Simulation summary

Ba2H3N3Sr4 [C2/m], biaxially strained by +0.5% in the (010) plane | GGA-PBEsol | calculated band gap: 1.7 eV
CoNi5Pt [R3m] | GGA-PBEsol | formation energy from the elements: 0.0 eV atom⁻¹
Ag2BaSe3SnTe [P1], biaxially strained by -2% in the (001) plane | MS2 | calculated band gap: 0.3 eV
Sc2MoO6 [I-42m] | GW (G₀W₀@HSE06) | calculated band gap: 5.3 eV
C6H8As2 [P21/c] | rVV10 | B_0: 13 GPa
CoO2Pt delafossite, shear strain of +2.25% between the [1-100] and [0001] directions | r²SCAN | mean density of states in a window of roughly ±0.2 eV centred on E_F: 0.119 states/eV per atom | strain energy: 1.390 meV/atom | τ: 1.938 GPa
LaCuSe [P4/nmm], on the lattice of LaAuSe | MS0 | mean density of states in a window of roughly ±0.2 eV centred on E_F: 0.081 states/eV per atom
BaPbRhSr [R3m] | PET-OMat-S (machine-learned potential) | cell volume per atom: 41 Å3/atom
epsilon-Fe3Ge, +2.4% [0001] uniaxial strain, lateral dimensions fixed | GGA-PBEsol | net magnetic moment μ: 1.6 μB/atom; vs experiment: unstrained Fe3Ge (hexagonal DO19, P63/mmc): saturation moment per atom = 1.637 μB (5 K, VSM magnetometry)
CGeSn [Ima2] | PET-OMAD-S (machine-learned potential) | formation energy from the elements: 0.6 eV atom⁻¹
NbS3Se5W3 [P3m1] | rev-vdW-DF2 | formation energy from the elements: -0.8 eV atom⁻¹
Cd7MgS6Se2 [P3m1] | SevenNet-0 (machine-learned potential) | G_VRH: 13.87 GPa | Hill Young's modulus E_H: 38.02 GPa | c11: 67.41 GPa | c12: 42.46 GPa | c13: 35.33 GPa | c33: 80.38 GPa